Simulation summary

## InCa₃O (space group Pm-3m), at a pressure of 4 GPa
DFT-PBEsol results
electron-phonon coupling constant λ: 0.425
electrons' mean free path at 300 K: 4.562 nm

## CaRbCsBr₄ (space group I4mm)
DFT-r2SCAN results
lowest optical phonon at the zone centre (negative if imaginary): 15.49 cm⁻¹
mean electronic relative permittivity: 2.616
long-wavelength refractive index (mean over directions): 1.617
birefringence (extraordinary less ordinary index): -0.002

## SnCd₂LaGe (space group I4mm), in the LaAg₂SnGe lattice
DFT-r2SCAN results
mean distance to the nearest neighbour: 2.771 Å
mean distance from the Cd site to its 4 nearest neighbours: 2.742 Å

## Ag₂RhIrCa₄N₂ (space group I4/mmm)
PBEsol+DMFT results
largest lasting moment of a d shell in the paramagnet: 0.000 μB
largest instantaneous moment of a d shell: 1.108 μB
mass enhancement of the quasiparticles: 1.009

## Ir₂TaHf (space group Pm)
SG4 results
energy of formation: -0.72 eV/atom

## YInSi2O7 (space group C2)
DFT-r2SCAN results
mean electron mass: 0.48 m_e

## TiYSe (space group P4/nmm)
MACE-MPA-0 (machine-learned potential) results
bulk modulus: 71 GPa

## Mg3Rh2Ni (space group Cmmm)
PET-OMat-S (machine-learned potential) results
energy of formation: -0.37 eV/atom

## MoW₃Se₂Te₆ (space group P3m1), -1.2% uniaxial strain parallel to [1-100]
TASK results
computed band gap: 0.31 eV

## NaNiO2 (space group P21/c)
BEEF-vdW results
volume: 10.3 Å³/atom
experimental value: NaNiO2 (C2/m): volume 9.98 Å³/atom (diffraction)

## MoNb₃S₈ (space group R3m)
r2SCAN+D3(BJ) results
energy of formation: -1.22 eV/atom

## HgSrAsI (space group R-3m)
r2SCAN+D3(BJ) results
energy of formation: -1.14 eV/atom

## MgHg3S3Se (space group R3m)
DFT-PBEsol results
remark: without LO-TO splitting
top optical phonon: 339 cm-1

## AlN (space group Fm-3m), -1% biaxial strain in the (110) plane
DFT (LDA) results
volume: 8.0 Å³/atom
experimental value: unstrained AlN (P63mc): volume 10.43 Å³/atom (diffraction)

## ordered Cs₁.₅Rb₀.₅S (space group P-4m2), at a pressure of 0.5 GPa
DFT-PBEsol results
lowest optical phonon at the zone centre (negative if imaginary): 40.21 cm⁻¹
mean electronic relative permittivity: 3.612
long-wavelength refractive index (mean over directions): 1.901
birefringence (extraordinary less ordinary index): -0.001

## AlGa₂P₂As (space group Imm2)
PET-OMat-S (machine-learned potential) results
volume: 21.7 Å³/atom

## Ba₂In₂O₅ (barium indium oxide) (space group P4/mmm)
DFT-r2SCAN results
volume: 16.5 Å³/atom
experimental value: Ba2In2O5 (Ima2): volume 16.97 Å³/atom (diffraction)

## Ga₃InTe₂Se₂ (space group R3m), under biaxial strain of -0.5% in the (0001) plane
rVV10 results
energy relative to the unstrained cell: 0.358 meV/atom
mean in-plane stress, positive in tension: -0.390 GPa

## stannite Ag2CdGeSe4 (space group I-42m)
DFT-r2SCAN results
energy of formation: -0.37 eV/atom

## CdZn₃Mg₂S₂Se₄ (space group P1)
DFT-HSE06 results
lattice constant a: 6.664 Å
lattice constant b: 7.042 Å
lattice constant c: 7.063 Å
density: 4.260 g/cm³
mean distance to the nearest neighbour: 2.427 Å
shortest distance from Mg to its first shell of neighbours: 2.436 Å

## 3R β-CuCNS
optPBE-vdW results
volume: 17.7 Å³/atom
experimental value: CuCNS (Pbca): volume 16.53 Å³/atom (diffraction)

## ordered Mg₀.₇₅Zn₀.₂₅O (space group R-3m), +1.6% uniaxial strain parallel to [1-100]
rigid-ion Morse (force field) results
volume: 9.5 Å³/atom

## GaRu₂Nb (space group Fm-3m), in the VRu₂Ga lattice
DFT-HSE06 results
remark: without LO-TO splitting
top optical phonon: 294 cm-1

## MoZnN₂ (space group P6₃/mmc)
DFT-PBEsol results
remark: doubtful: the gap is so narrow that the bands may be inverted
hole mass (harmonic mean over directions): 0.800 m_e